Sm2SiO4Te (P21/c): calculated and measured properties

Volume. Calculations give 16.75 Å³/atom with r2SCAN. In the lab it is 16.62 Å³/atom (diffraction).